{"compound": "Hf4Zr2VSb2", "space_group": "Amm2", "method": "OFR2", "cell volume per atom [Å^3/atom]": 20.9}
{"compound": "ZrAuIn", "space_group": "P63mc", "method": "PBEsol", "cell volume per atom [Å^3/atom]": 20.4}
{"compound": "NaOsO3", "space_group": "Pnma", "method": "MACE-MPA-0 (machine-learned potential)", "cell volume per atom [Å^3/atom]": 11.1}
{"compound": "ZnIn2SeS3", "space_group": "Cm", "method": "HSE06", "cell volume per atom [Å^3/atom]": 25.1}
{"compound": "RhAgAuZn3", "space_group": "I4/mmm", "method": "PET-OMAD-S (machine-learned potential)", "cell volume per atom [Å^3/atom]": 14.5}
{"compound": "InTiF5", "space_group": "Imm2", "method": "PET-MAD-S 1.6 (machine-learned potential)", "cell volume per atom [Å^3/atom]": 18.8}
{"compound": "LiC2HO2", "space_group": "P-1", "method": "PET-OMAD-S (machine-learned potential)", "cell volume per atom [Å^3/atom]": 9.9, "experiment": "volume = 9.79 Å³/atom (120 K, diffraction)"}
{"compound": "LaYbSe2S", "space_group": "Cmc21", "method": "SOGGA", "cell volume per atom [Å^3/atom]": 24.6}